Simulation summary

Rh₃Ni [P6₃/mmc, No. 194], at 8 gigapascals; DFT (PBEsol); volume: 12.6 Å³/atom
Ba₂IrRhNb₂F₂ [P4̄m2, No. 115]; PET-MAD-S 1.6 (machine-learned potential); volume: 24.5 Å³/atom
TaMnPd₆ [P4/mmm, No. 123]; DFT-LDA; volume: 14.3 Å³/atom
NaHf₂N₃ [P3̄m1, No. 164]; PET-OMAD-S+D3(BJ) (machine-learned potential); volume: 12.0 Å³/atom
IrPtNi₂Al₄ [I4mm, No. 107]; MACE-MPA-0 (machine-learned potential); volume: 13.3 Å³/atom
CaMnCl₅ [C2/c, No. 15]; MACE-MPA-0 (machine-learned potential); volume: 27.1 Å³/atom
LaPtGeSi [Cmcm]; PET-OMat-S (machine-learned potential); volume: 20.5 Å³/atom
Pb₃SeTe₂ [Cmmm, No. 65], at 6 gigapascals; GFN1-xTB (tight binding); volume: 23.4 Å³/atom
Ga₂Al₃AsSb₄ [Cm, No. 8], +1% axial strain in the [010] direction; DFT (PBEsol); volume: 27.9 Å³/atom
tin dioxide [I4̄2d, No. 122]; GAM; volume: 23.4 Å³/atom; vs experiment: SnO2 (P42/mnm): volume = 11.92 Å³/atom (diffraction)
ScAuSn [Pnma, No. 62]; DFT (PBEsol); volume: 20.4 Å³/atom; vs experiment: ScAuSn (F-43m): volume = 22.04 Å³/atom (diffraction)
IrPd₃ [Pm3̄m, No. 221]; DFT-LDA; volume: 14.0 Å³/atom
TaP [Fm-3m]; SOGGA11; volume: 16.7 Å³/atom
PdInSn [P4mm, No. 99], at 4 gigapascals; PET-MAD-S 1.6 (machine-learned potential) (remark: doubtful: it relaxed to a cell whose proportions differ from the given one's by over 8%); volume: 19.9 Å³/atom
Pt2Ni3Al5 [C2/m], +3% biaxial strain in the (001) plane; HSE06 hybrid DFT; volume: 13.4 Å³/atom
MgAuSb [F4̄3m, No. 216], (001)-plane biaxial strain: -2%; TM; volume: 21.9 Å³/atom
Mg4Sc6HfZr [I4/mmm], -1% biaxial strain in the (001) plane; PET-MAD-S 1.6 (machine-learned potential); volume: 23.5 Å³/atom
NaLuTe₂ [P6̄m2, No. 187]; DFT (PBEsol); volume: 29.3 Å³/atom
NiPd3 [Cmmm]; r2SCAN meta-GGA; volume: 14.1 Å³/atom
TiIn₇ [Fm3̄m, No. 225]; SevenNet-l3i5 (machine-learned potential); volume: 24.3 Å³/atom
CuAuAl₂Se₄ [I4̄, No. 82], at 2 gigapascals; SevenNet-0+D3(BJ) (machine-learned potential); volume: 22.2 Å³/atom
Bi₃NbO₇ [C222₁, No. 20], (010)-plane biaxial strain: +2.4%; DFT (PBEsol); volume: 15.1 Å³/atom
RuCoIr6 [P4/mmm], at 5 GPa; MACE-MPA-0 (machine-learned potential); volume: 13.8 Å³/atom
Sn₃GeTe₄ [P2/c, No. 13]; MACE-MPA-0 (machine-learned potential); volume: 31.3 Å³/atom